Simulation summary

PET-MAD-S 1.6 (machine-learned potential) gives MgAgBi (space group P4/nmm) (remark: without LO-TO splitting) a highest phonon wavenumber at q = 0 (without LO–TO splitting) of 173 cm⁻¹.

PBEsol predicts that In2SnGeTe4 (space group P2/m) (remark: without LO-TO splitting) has a highest phonon wavenumber at q = 0 (without LO–TO splitting) of 135 cm⁻¹.

PBEsol predicts that Sn3C2Si3 (space group P3m1) (remark: without LO-TO splitting) has a highest phonon wavenumber at q = 0 (without LO–TO splitting) of 804 cm⁻¹.

PBEsol predicts that BaCaNi (space group P21/m) (uniaxial strain ∥ [100]: +2%, transverse dimensions constant) (remark: without LO-TO splitting) has a highest phonon wavenumber at q = 0 (without LO–TO splitting) of 178 cm⁻¹.

HSE06 gives Ti5Mo (space group Cmmm) (on the lattice of V5Mo) (remark: without LO-TO splitting) a highest phonon wavenumber at q = 0 (without LO–TO splitting) of 339 cm⁻¹.

HISS predicts that HfSH2 (space group R3m) (remark: without LO-TO splitting) has a highest phonon wavenumber at q = 0 (without LO–TO splitting) of 1526 cm⁻¹.

r2SCAN predicts that W3Rh5 (space group Amm2) (pressurized to 6 GPa) (remark: without LO-TO splitting) has a highest phonon wavenumber at q = 0 (without LO–TO splitting) of 257 cm⁻¹.

PET-OMAD-S (machine-learned potential) predicts that TaNbRuN3 (space group Amm2) (remark: without LO-TO splitting) has a highest phonon wavenumber at q = 0 (without LO–TO splitting) of 580 cm⁻¹.

r2SCAN gives silver metagermanate (space group Cc) (remark: without LO-TO splitting) a highest phonon wavenumber at q = 0 (without LO–TO splitting) of 822 cm⁻¹.

PBEsol predicts that KRhTe2 (space group R-3m) (remark: without LO-TO splitting) has a highest phonon wavenumber at q = 0 (without LO–TO splitting) of 201 cm⁻¹.

PBEsol gives AlB2-type calcium disilicide (pressurized to 5 GPa) (remark: without LO-TO splitting) a highest phonon wavenumber at q = 0 (without LO–TO splitting) of 462 cm⁻¹. In experiments on CaSi2 (layered Zintl phase, R-3m) at ambient pressure, the highest zone-centre phonon is 415 cm⁻¹ (powder, Raman spectroscopy).

PBEsol gives MgSc3C (space group Pm-3m) (remark: without LO-TO splitting) a highest phonon wavenumber at q = 0 (without LO–TO splitting) of 360 cm⁻¹.

SevenNet-0 (machine-learned potential) predicts that LiTi2IO6 (space group R3) (remark: without LO-TO splitting) has a highest phonon wavenumber at q = 0 (without LO–TO splitting) of 737 cm⁻¹.

PET-OMat-S (machine-learned potential) predicts that PtAl4Ga (space group P4/mmm) (remark: without LO-TO splitting) has a highest phonon wavenumber at q = 0 (without LO–TO splitting) of 327 cm⁻¹.

PBEsol gives In2Al3As5 (space group I-4m2) (remark: without LO-TO splitting) a highest phonon wavenumber at q = 0 (without LO–TO splitting) of 365 cm⁻¹.

r2SCAN gives Ge5SSeTe3 (space group R3m) (remark: without LO-TO splitting) a highest phonon wavenumber at q = 0 (without LO–TO splitting) of 300 cm⁻¹.

PBEsol predicts that V3W5 (space group Im-3m) (remark: without LO-TO splitting) has a highest phonon wavenumber at q = 0 (without LO–TO splitting) of 301 cm⁻¹.

PET-OMat-S (machine-learned potential) gives Mg2Cd2HgTe5 (space group R3m) (-2.4% biaxial strain in the (0001) plane) (remark: without LO-TO splitting) a highest phonon wavenumber at q = 0 (without LO–TO splitting) of 269 cm⁻¹.

PBEsol gives CsNaSeF6 (space group P312) (biaxially strained by +2% in the (0001) plane) (remark: without LO-TO splitting) a highest phonon wavenumber at q = 0 (without LO–TO splitting) of 516 cm⁻¹.

PBEsol gives NbIrCo (space group P63/mmc) (uniaxial strain ∥ [11-20]: +3.6%, transverse dimensions constant) (remark: without LO-TO splitting) a highest phonon wavenumber at q = 0 (without LO–TO splitting) of 238 cm⁻¹.

PBEsol gives Mg3Be3Se4Te2 (space group P3m1) (at the lattice parameters of Cd3Be3Se4Te2) (remark: without LO-TO splitting) a highest phonon wavenumber at q = 0 (without LO–TO splitting) of 524 cm⁻¹.

PBEsol gives CaAl2Ge2 (space group P-3m1) (remark: without LO-TO splitting) a highest phonon wavenumber at q = 0 (without LO–TO splitting) of 313 cm⁻¹.

PBEsol predicts that WCo2Al3 (space group P4/mmm) (remark: without LO-TO splitting) has a highest phonon wavenumber at q = 0 (without LO–TO splitting) of 390 cm⁻¹.

SevenNet-0+D3(BJ) (machine-learned potential) predicts that OsRuFe2P8 (space group C2/m) (-1% uniaxial strain along [001]) (remark: without LO-TO splitting) has a highest phonon wavenumber at q = 0 (without LO–TO splitting) of 428 cm⁻¹.